AlSc2Si2 (Immm) by r²SCAN -> lattice constant a 3.931 Å, lattice constant b 5.512 Å, c-axis lattice parameter 8.073 Å, mass per unit volume 3.286 g/cm³, mean nearest-neighbor separation 2.575 Å
Sc4GeTe3 (Pm-3m) by GGA-PBEsol -> lattice constant a 5.722 Å, mass per unit volume 5.631 g/cm³, mean nearest-neighbor separation 2.861 Å
CuGaSTe (Cc) by HSE -> lattice constant a 8.081 Å, lattice constant b 8.083 Å, c-axis lattice parameter 6.855 Å, mass per unit volume 5.298 g/cm³, mean nearest-neighbor separation 2.394 Å, β angle of the conventional unit cell 124.9 °
Sn2HfGeO8 (Cmmm) by r²SCAN -> lattice constant a 6.624 Å, lattice constant b 6.644 Å, c-axis lattice parameter 6.269 Å, mass per unit volume 7.421 g/cm³, mean nearest-neighbor separation 1.976 Å
Ta2YLaO8 (C2) by r²SCAN -> lattice constant a 7.117 Å, lattice constant b 11.21 Å, c-axis lattice parameter 5.115 Å, mass per unit volume 7.609 g/cm³, mean nearest-neighbor separation 1.977 Å, β angle of the conventional unit cell 129.9 °
InCu3Au4 (I4/mmm) by r²SCAN -> lattice constant a 4.152 Å, c-axis lattice parameter 14.62 Å, mass per unit volume 14.40 g/cm³, mean nearest-neighbor separation 2.720 Å, distance from indium to the closest atom in its first coordination shell 2.851 Å, distance from indium to the furthest atom in its first coordination sphere 2.936 Å
Ga2Pt2ScIn (P-3m1) by r²SCAN -> lattice constant a 4.390 Å, c-axis lattice parameter 6.251 Å, mass per unit volume 10.97 g/cm³, mean nearest-neighbor separation 2.673 Å, distance from platinum to the closest atom in its first coordination shell 2.539 Å, distance from platinum to the furthest atom in its first coordination sphere 3.378 Å
NiLaCd2 (Cmcm), -0.75% uniaxial deformation along [010] by r²SCAN -> lattice constant a 4.326 Å, lattice constant b 9.732 Å, c-axis lattice parameter 8.194 Å, mass per unit volume 8.133 g/cm³, mean nearest-neighbor separation 2.702 Å, distance from cadmium to the closest atom in its first coordination shell 2.777 Å [experimental value: NiLaCd2 (Cmcm): a = 4.272, b = 9.948, c = 8.165 Å (X-ray powder and single-crystal diffraction, on the paper's own axes)]
Mg5PdIn (P4/mmm) by r²SCAN -> lattice constant a 4.560 Å, c-axis lattice parameter 7.075 Å, mass per unit volume 3.869 g/cm³, mean nearest-neighbor separation 2.816 Å
Ag2NiAu (P4/mmm) by r²SCAN -> lattice constant a 2.828 Å, c-axis lattice parameter 7.778 Å, mass per unit volume 12.59 g/cm³, mean nearest-neighbor separation 2.699 Å, distance from silver to the closest atom in its first coordination shell 2.656 Å, distance from silver to the furthest atom in its first coordination sphere 2.929 Å
C18H12ClN3O3 (P-1) by HSE06+D3 -> lattice constant a 5.741 Å, lattice constant b 7.566 Å, c-axis lattice parameter 17.99 Å, mass per unit volume 1.548 g/cm³, mean nearest-neighbor separation 1.195 Å [experimental value: a = 5.882, b = 7.542, c = 18.054 Å (single crystal, 293 K, single-crystal X-ray diffraction, on the paper's own axes)]
InPd2RuMg3Ge2 (Amm2) by r²SCAN -> lattice constant a 3.231 Å, lattice constant b 12.65 Å, c-axis lattice parameter 7.410 Å, mass per unit volume 7.090 g/cm³, mean nearest-neighbor separation 2.635 Å
VNbO5 (P4/nmm) by r²SCAN -> lattice constant a 6.773 Å, c-axis lattice parameter 4.087 Å, mass per unit volume 3.965 g/cm³, mean nearest-neighbor separation 1.727 Å
SrBa2I6 (P-62m), -1.6% uniaxial deformation along [11-20] by HSE -> lattice constant a 9.176 Å, c-axis lattice parameter 5.072 Å, mass per unit volume 5.105 g/cm³, mean nearest-neighbor separation 3.512 Å, distance from barium to the closest atom in its first coordination shell 3.464 Å, distance from barium to the furthest atom in its first coordination sphere 3.780 Å
Ni9Fe2As (P4/mmm), at a pressure of 2.5 GPa by GGA-PBEsol -> lattice constant a 3.493 Å, c-axis lattice parameter 10.48 Å, mass per unit volume 9.281 g/cm³, mean nearest-neighbor separation 2.452 Å, distance from nickel to the closest atom in its first coordination shell 2.448 Å, distance from nickel to the furthest atom in its first coordination sphere 2.503 Å
Ga2AlIn5PAs7 (Pm), -1.5% isotropic strain within the (100) plane by HSE -> lattice constant a 8.438 Å, lattice constant b 4.118 Å, c-axis lattice parameter 11.68 Å, mass per unit volume 5.301 g/cm³, mean nearest-neighbor separation 2.519 Å, distance from gallium to the closest atom in its first coordination shell 2.433 Å